We ran DFT-PBEsol on CuNCO in Cm and found that its CBM effective mass is 1.43 m₀.
We ran WC on Ta5Re3 in P4/mmm and found that its theoretical band gap Eg is 0.00 eV.
When Ba₂CoNPt in P4/mmm, No. 123 (under 4 GPa) is calculated with MACE-MPA-0 (machine-learned potential), the volume is 21.8 A^3/atom.
When C₇H₁₆F₃NO₃S in P1̄, No. 2 (under 1 GPa) is calculated with PET-OMAD-S+D3(BJ) (machine-learned potential), the volume is 8.7 A^3/atom. Measurements on C7H16F3NO3S (P-1) at ambient pressure find a volume of 10.01 Å³/atom (173 K, diffraction).
When NbPt in P2/m, No. 10 is calculated with DFT-r2SCAN, the volume is 16.2 A^3/atom.
We ran DFT-r2SCAN on Ga₅HfMn₂ in I4/mmm, No. 139 (AFM, alternating (110) planes) and found that its volume is 15.5 A^3/atom.
We ran DFT-r2SCAN on lanthanum zirconate in P2₁, No. 4 (remark: without LO-TO splitting) and found that its ω_max(Γ) is 756 cm-1.
We ran DFT-HSE06 on TaP in I41md (+0.8% uniaxial strain along [110]) and found that its energy relative to the unstrained structure is 1.317 meV atom⁻¹ and its stress along the uniaxial loading direction (positive for tension) is 3.317 GPa.
We ran SevenNet-0 (machine-learned potential) on Mn2IrZn2PtAl2 in P-4m2 (remark: doubtful: it relaxed to a cell whose proportions differ from the given one's by over 8%) and found that its volume is 14.4 A^3/atom.
When Cs₂MgSi in Cmcm, No. 63 is calculated with DFT-PBEsol, the ρ is 3.293 g/cm³, the average nearest-neighbour interatomic distance is 3.229 Å, the a is 11.53 Å, the unit-cell parameter b is 8.472 Å, the lattice parameter c is 6.573 Å and the average distance from the Mg site to its 2 nearest neighbors is 2.585 Å.
We ran r²SCAN+rVV10 on Al₂B₃N₃Sb₂ in R3m, No. 160 and found that its E_f is -0.05 eV atom⁻¹.
When Cu₃Mg in Pm3̄m, No. 221 is calculated with DFT (LDA), the E_f is -0.03 eV atom⁻¹.
We ran DFT-HSE06 on MgScAl6 in P4/mmm (remark: doubtful: it includes the strain energy of another functional's geometry) and found that its E_f is -0.23 eV atom⁻¹.
When Bi₂Mn₆Ni in P6̄2m, No. 189 is calculated with DFT-r2SCAN, the a is 7.509 Å, the lattice parameter c is 3.446 Å, the ρ is 7.956 g/cm³ and the average nearest-neighbour interatomic distance is 2.600 Å.
We ran DFT-PBEsol on MgPb₃Se₄ in R3̄m, No. 166 ([11̄00] axis strained uniaxially by +0.75%) (remark: doubtful: the gap is so narrow that the bands may be inverted) and found that its hole conductivity effective mass (directional harmonic mean) is 0.127 m₀.
When Ag₁₄CoIr in Cmmm, No. 65 is calculated with PET-OMat-S (machine-learned potential), the softest optical mode frequency at q = 0 (negative if unstable) is 61.71 cm-1.